DFT (r2SCAN) predicts that Mg<sub>3</sub>InN (space group Pm-3m) has a modulus of rigidity of 51 GPa and a Young's modulus of elasticity of 125 GPa.
DFT (r2SCAN) predicts that CaZr<sub>2</sub>Ir<sub>2</sub>(110) surface (space group I4/mmm) has an E<sub>surf</sub> of 1.2 J/m2.
r2SCAN+rVV10 gives the (01-12) surface plane of silver subfluoride (Ag<sub>2</sub>F) (space group P-3m1) an E<sub>surf</sub> of 0.9 J/m2.
r2SCAN+U predicts that NdMnO3 (space group Pnma) has a ρ of 6.80 g/cm3 and a decomposition energy ΔE<sub>d</sub> (compound minus competing phases) of -59 meV atom⁻¹.
hybrid DFT (HSE06) predicts that Ba2PrGaS5 (space group Ima2) (remark: 4f levels left out) has a computed bandgap of 2.8 eV.
r2SCAN+rVV10 predicts that the (110) surface of Au2TiAl (space group Fm-3m) has a work function φ of 4.7 eV.
DFT (r2SCAN) predicts that the (20-1) surface of Ti3VMo (space group C2/m) has an E<sub>surf</sub> of 2.1 J/m2.
DFT (r2SCAN) gives MnFeCo<sub>2</sub> (space group Fm-3m) a magnetic moment per atom of 2.3 μB per atom.
DFT (r2SCAN) gives ScMgCo<sub>4</sub>B<sub>4</sub>(131) surface (space group Cmmm) (no spin) a work function φ of 4.4 eV.
DFT (r2SCAN) gives Pr<sub>3</sub>Sn(110) surface (space group Pm-3m) a work function φ of 2.9 eV.
r2SCAN+rVV10 gives SiSe (space group Pnma) a sliding barrier ΔE<sub>slide</sub> of 10.21 meV/Å² and an interlayer sliding barrier (at the harder gap if there are two) of 10.21 meV/Å².
r2SCAN0 predicts that Sn<sub>8</sub>Ge<sub>7</sub>TaF<sub>48</sub> (space group Fmmm) (remark: the magnetic order is undecided) has a largest atomic magnetic moment of 0.39 μB and a saturation magnetization of 0.01 T.
r2SCAN+rVV10 gives GaSnS<sub>3</sub>(0001) surface (space group P-31m) an E<sub>surf</sub> of 0.1 J/m2.
DFT (r2SCAN) predicts that orthorhombic ErNiO<sub>3</sub>(11-3) surface has an E<sub>ads</sub>(H) from r2SCAN of -2.421 eV.
DFT (r2SCAN) predicts that In<sub>2</sub>Te (space group P-3m1) has a modulus of rigidity of 16 GPa and a Young's modulus of elasticity of 41 GPa.
DFT (r2SCAN) gives Mn<sub>2</sub>CrO<sub>4</sub> (space group C2/c) a direction-averaged CLTE at room temperature (full QHA with r2SCAN) of 5.0 ppm/K and a r²SCAN fraction of the positive part of CTE(300 K) compensated by modes with γ<sub>i</sub> < 0 of 9 %.
DFT (r2SCAN) predicts that langasite-type Ca<sub>3</sub>Ga<sub>3</sub>TaSi<sub>2</sub>O<sub>14</sub> has a static ε<sub>r</sub> of 23. Experimentally, it has a static permittivity of 16.29 (in the basal plane, 295 K, free).
DFT (r2SCAN) predicts that Ti3SnC2 MAX phase (space group P63/mmc) has a ρ of 5.97 g/cm3, a decomposition energy ΔE<sub>d</sub> (compound minus competing phases) of -16 meV atom⁻¹, a crystal binding energy relative to isolated atoms of 6.32 eV/atom and a total DOS at the Fermi energy of 0.33 per eV per atom. In experiments on it, the density is 5.95 g/cm³ (theoretical density from lattice parameters).
r2SCAN+rVV10 predicts that Te2O5 (space group P21) has a conduction-band density of states effective mass of 1.25 mₑ, a density of states effective mass of holes m<sub>dh</sub> of 4.72 mₑ, a smallest splitting between the lowest and next conduction bands near the conduction band minimum of 2.02 eV, a minimum directional electron effective mass of 0.55 mₑ, a m*<sub>e</sub> along the heaviest axis of 2.45 mₑ and an energy of the lowest opposite-spin conduction state above the conduction band minimum of 0.00 eV.
r2SCAN+rVV10 predicts that Ba<sub>10</sub>Bi<sub>4</sub>O<sub>3</sub> (space group I4/mmm) has a bulk modulus B<sub>0</sub> of 39 GPa.
DFT (r2SCAN) predicts that RbAgZrTe3 (space group P21/m) has a magnetic moment per atom of 0.0 μB per atom.
DFT (r2SCAN) gives CaZn<sub>2</sub>O<sub>3</sub> (space group Immm) a magnetic moment per atom of 0.0 μB per atom.
r2SCAN+rVV10 predicts that Bi<sub>2</sub>S<sub>3</sub>(100) surface (space group Pnma) has an electron affinity E<sub>ea</sub> calculated with a semilocal XC functional of 4.25 eV and an ionization energy (IE) calculated with a semilocal XC functional of 5.76 eV.
DFT (r2SCAN) gives Ta<sub>4</sub>AlC<sub>2</sub> (space group Cmcm) a ρ of 13.33 g/cm3, a decomposition energy ΔE<sub>d</sub> (compound minus competing phases) of 113 meV atom⁻¹, a crystal binding energy relative to isolated atoms of 7.76 eV/atom and a total DOS at the Fermi energy of 0.35 per eV per atom.
hybrid DFT (HSE06) predicts that SiTe (space group Cmc2<sub>1</sub>) has a computed direct band gap of 1.07 eV.
DFT (r2SCAN) predicts that Ac<sub>6</sub>PuO<sub>12</sub> (space group R-3) (remark: the magnetic order is undecided) has a magnetic moment per atom of 0.1 μB per atom.
hybrid DFT (HSE06) gives Sm<sub>2</sub>Hf<sub>2</sub>O<sub>7</sub> pyrochlore (remark: 4f levels left out) a computed bandgap of 5.2 eV.
DFT (r2SCAN) gives Ca4TbO(BO3)3 (space group Cm) a static ε<sub>r</sub> of 10.
a search for hops corrected in HSE06 (with a learned potential, which alone relaxed some or all structures) predicts that Sr2TaN3 (space group C2/c) has an E<sub>m</sub> (Cu_i, lowest-barrier path, HSE06) of 1.222 eV.
r2SCAN+rVV10 gives SnBrCl (space group Pnma) a modulus of rigidity of 11 GPa and a Young's modulus of elasticity of 28 GPa.
DFT (r2SCAN) predicts that ZrSnF<sub>6</sub> (space group P2/c) has a computed bandgap of 4.3 eV.
spin-polarised G0W0 from HSE06 (with r2SCAN+U's spin-orbit coupling added) predicts that hübnerite (manganese tungstate) (start: HSE06) has an E<sub>g</sub> (HSE06+G0W0+SOC) of 3.83 eV, a CBM spin splitting (G0W0+SOC, HSE06 starting point) of 0.00 eV and an offset of the lowest unoccupied d level above the conduction band edge from HSE06-based G₀W₀ including spin-orbit coupling of 0.00 eV.